First-principles data

crystal, symmetry, system, method, remark, result, observed
titanium palladium silicide (TiPdSi₂), "Pmn2₁, no. 31", "(100) surface plane, 7.8 Å film", GGA-PBEsol, -, E_vac − EF 4.48 eV, -
HgPb₃SeTe₃, "Amm2, no. 38", -, GGA-PBEsol, -, calculated band-gap energy 0.00 eV, -
wurtzite aluminium phosphide(101̄0), "P6₃mc, no. 186", 6.7 Å film, GGA-PBEsol, -, IP 5.78 eV, -
wolframite-type ScTaO4, P2/c, "neutral O vacancy (next to 2 Sc and 1 Ta), 24-atom cell", r²SCAN, -, mean radial displacement of the defect's first coordination shell (positive outward) -0.020 angstrom; maximum atomic displacement in the host lattice 0.057 angstrom, -
hcp titanium(0001), -, 11.5 Å film, DFT-LDA, -, "near-Fermi-level density of states (DOS, window half-width ≈ 0.2 eV) 1.365 states/eV per atom", -
strontium silver gold phosphide (Sr₂AgAuP₂), "P6̄m2, no. 187", "neutral phosphorus on the silver site, 24-atom cell, from the pure elements", SevenNet-0 (machine-learned potential), -, formation enthalpy 0.38 eV, -
SrPtZnGa intermetallic, "R3m, no. 160", "(112̄0) surface plane, 4.4 Å film", PET-OMat-S (machine-learned potential), -, surface energy γ 0.69 J/m2, -
B27-titanium monoboride, -, "neutral boron monovacancy, 32-atom cell, B-rich", PET-OMAD-S (machine-learned potential), -, formation enthalpy 3.18 eV, -
iridium platinum silicide (IrPtSi₂), "P2₁/m, no. 11", "(010) surface plane, 7.1 Å film", DFT-LDA, -, "near-Fermi-level density of states (DOS, window half-width ≈ 0.2 eV) 0.445 states/eV per atom", -
tin silicide (SnSi₃), "P3m1, no. 156", "neutral silicon monovacancy (next to 1 Si and 3 Sn), 36-atom cell, Si-rich", MACE-MPA-0 (machine-learned potential), -, formation enthalpy 0.76 eV, -
indium gallium aluminum phosphide (In₂GaAlP₄), "Amm2, no. 38", -, PET-OMAD-S (machine-learned potential), -, V/N 22.7 Å3/atom, -
2H-tungsten telluride, -, "atomically thin sheet, 1 layer", vdW-DF-cx, -, IP 4.83 eV, -
BTaO₄(110), "I4₁/amd, no. 141", 13.2 Å film, r²SCAN, -, conduction band minimum below the vacuum level 4.54 eV, -
TiSiC₂, "P3m1, no. 156", -, GGA-PBEsol, -, single-crystal elastic constant C13 136.7 GPa; single-crystal elastic constant C33 187.7 GPa; single-crystal elastic constant C44 71.87 GPa; Poisson's ratio (Voigt–Reuss–Hill average) 0.311; longitudinal wave velocity of the polycrystalline aggregate 8.852 km/s; shear sound speed (polycrystalline) 4.638 km/s, -
Li₃NaH₈N₄, "C2, no. 5", -, GGA-PBEsol, -, theoretical density 1.268 g/cm³; nearest-neighbor distance averaged over all atoms 1.310 angstrom; cell length a 7.320 angstrom; b-axis length 10.43 angstrom; length of lattice vector c 4.888 angstrom; conventional unit cell angle β 130.8 °, -
Sb₄Se₃S₃, "P2/m, no. 10", -, PBE+D3(BJ), -, V/N 24.9 Å3/atom, -
PtCrSb2, -, "(10-10) film, about 7 Å thick", GGA-PBEsol, -, "near-Fermi-level density of states (DOS, window half-width ≈ 0.2 eV) 0.499 states/eV per atom; near-EF spin polarization 33.45 %; maximum spin magnetic moment on a single atom 2.932 Bohr magnetons", -
Ti3CN2, Immm, "(001) surface, 13.5 Å film", GGA-PBE, -, "near-Fermi-level density of states (DOS, window half-width ≈ 0.2 eV) 0.382 states/eV per atom", -
Bi2InSbS2Te4, Pm, "sheet, 3 layers", PBE+D3(BJ), -, average electron effective mass 0.14 mₑ, -
Ti2CSn MAX phase, P63/mmc, "neutral Ti-on-Sn antisite, 32-atom cell", GGA-PBE, -, mean radial displacement of the defect's first coordination shell (positive outward) -0.003 angstrom; maximum atomic displacement in the host lattice 0.038 angstrom, -
PbGeS₃, -, atomically thin sheet, r²SCAN, -, conduction band minimum below the vacuum level 3.48 eV, -
sodium plumbite (Na₂PbO₂), "P2₁2₁2₁, no. 19", "(010) surface plane, 13.5 Å film", GGA-PBEsol, -, IP 4.00 eV, -
indium aluminum phosphide (InAl₂P₃), "P3m1, no. 156", -, GGA-PBEsol, -, cell length a 3.962 angstrom; length of lattice vector c 9.715 angstrom; theoretical density 3.290 g/cm³; nearest-neighbor distance averaged over all atoms 2.389 angstrom; average distance d_avg from In to the 4 nearest atoms 2.499 angstrom, -
Zn₃SnMg₂S₃Se₃, "P31m, no. 157", "antimony at the selenium position, 1 in 9", PBE+D3(BJ), doubtful: it includes the strain energy of another functional's geometry, ΔE_sub 2.16 eV, -
cubic lanthanum aluminum oxide, -, -, MACE-MPA-0+D3(BJ) (machine-learned potential), -, V/N 10.9 Å3/atom, volume 11.08 Å³/atom (diffraction)
CdZnSSe, P3m1, "(11-20) surface, 6.1 Å film", PBE0@PBE, -, calculated lowest direct bandgap 3.834 eV, "Cd0.5Zn0.5S0.5Se0.5 (wurtzite, P63mc): band gap 2.43 eV (film, 300 K, optical transmission)"
theta-aluminium oxide(110), -, 11.4 Å film, CHGNet 0.3.0 (machine-learned potential), -, surface energy γ 1.57 J/m2, Al2O3 (phase not stated): mean surface energy 0.905 J/m² (face)
rocksalt zirconium monocarbide(001), "Fm3̄m, no. 225", 14.0 Å film, r2SCAN+rVV10, doubtful: it includes the strain energy of another functional's geometry, surface energy γ 1.97 J/m2, ZrC (Fm-3m): mean surface energy 0.9 J/m²
A15 GaNb₃, "Pm3̄n, no. 223", "antimony at the gallium position, 1 in 8", r²SCAN, -, "near-Fermi-level density of states (DOS, window half-width ≈ 0.4 eV) 1.160 states/eV per atom", -
B82-AlZr₂(112̄0), -, 9.7 Å film, GGA-PBEsol, -, "near-Fermi-level density of states (DOS, window half-width ≈ 0.2 eV) 1.177 states/eV per atom", -
Ge₂Bi₂InGaSe₈, -, atomically thin sheet, GGA-PBE, doubtful, conduction band minimum below the vacuum level 4.97 eV, -
Al₄PAs₃, "Cm, no. 8", -, GGA-PBE, -, V/N 22.8 Å3/atom, -